HSEsol predicts that cubic thallium iodide has a cell volume per atom of 35.9 Å^3/atom. Experiment gives it a volume of 36.99 Å³/atom (diffraction).

vdW-DF3-opt2 predicts that MnBr2 (P-3m1) has a cell volume per atom of 26.0 Å^3/atom.

revPBE+D3 predicts that OsSe2 (Pa-3) has a cell volume per atom of 17.4 Å^3/atom. When it is measured, the volume is 17.52 Å³/atom (diffraction).

AM05 predicts that monoclinic copper germanium sulfide has a cell volume per atom of 18.0 Å^3/atom.

LAK gives rutile titanium dioxide (P4₂/mnm, #136) a cell volume per atom of 10.6 Å^3/atom. In experiments on it, the volume is 10.41 Å³/atom (diffraction).

HSE06+D3 predicts that antimony selenoiodide (Pnma, #62) has a cell volume per atom of 29.5 Å^3/atom. Experiment gives it a volume of 31.15 Å³/atom (diffraction).

r2SCAN+D4 gives CaFe₄Sb₁₂ (Im3̄, #204) a cell volume per atom of 22.6 Å^3/atom.

r2SCAN predicts that nickel chromite (Fd3̄m, #227) has a cell volume per atom of 10.2 Å^3/atom. When it is measured, the volume is 10.24 Å³/atom (302 K, diffraction).

PBE0 predicts that chalcopyrite cadmium silicon phosphide has a cell volume per atom of 21.2 Å^3/atom.

PBE predicts that alpha-Zr (P63/mmc) has a cell volume per atom of 23.4 Å^3/atom. In the lab, it shows a volume of 23.28 Å³/atom (diffraction).

r2SCANh predicts that NaBaP₃O₉ (P2₁2₁2₁, #19) has a cell volume per atom of 14.0 Å^3/atom. As measured, it has a volume of 14.02 Å³/atom (diffraction).

HSE06 predicts that beta-Ti₃Au (remark: in a magnetic state that probably isn't this functional's lowest, since another run in it finds one of lower formation energy) has a cell volume per atom of 16.4 Å^3/atom. When it is measured, the volume is 16.54 Å³/atom (diffraction).

r2SCAN+D4 predicts that beta-CdP2 (P43212) has a cell volume per atom of 23.1 Å^3/atom. Measurements on it find a volume of 23.04 Å³/atom (diffraction).

PBE0 predicts that delafossite silver gallium oxide (R3̄m, #166) has a cell volume per atom of 12.0 Å^3/atom. Measurements on AgGaO2 (Pna21) find a volume of 13.59 Å³/atom (293 K, diffraction).

r2SCAN+rVV10 gives Y₃Sc₂Al₃O₁₂ garnet a cell volume per atom of 11.6 Å^3/atom. When Y3Sc2Al3O12 (Ia-3d) is measured, the volume is 11.55 Å³/atom (diffraction).

r2SCAN0 gives B2 HfCo a cell volume per atom of 16.5 Å^3/atom. As measured, HfCo (Pm-3m) has a volume of 15.84 Å³/atom (diffraction).